{"formula": "TiSi2-type titanium digermanide", "xc": "DFT-r2SCAN", "lattice constant a [Å]": 5.044, "lattice constant b [Å]": 8.623, "lattice constant c [Å]": 8.736, "density [g/cm³]": 6.752, "mean distance to the nearest neighbour [Å]": 2.618, "shortest distance between two atoms [Å]": 2.618, "measured": "a = 8.611, b = 5.031, c = 8.789 Å (powder XRD, on the paper's own axes), density 6.69 g/cm³ (TiSi2 type, X-ray)"}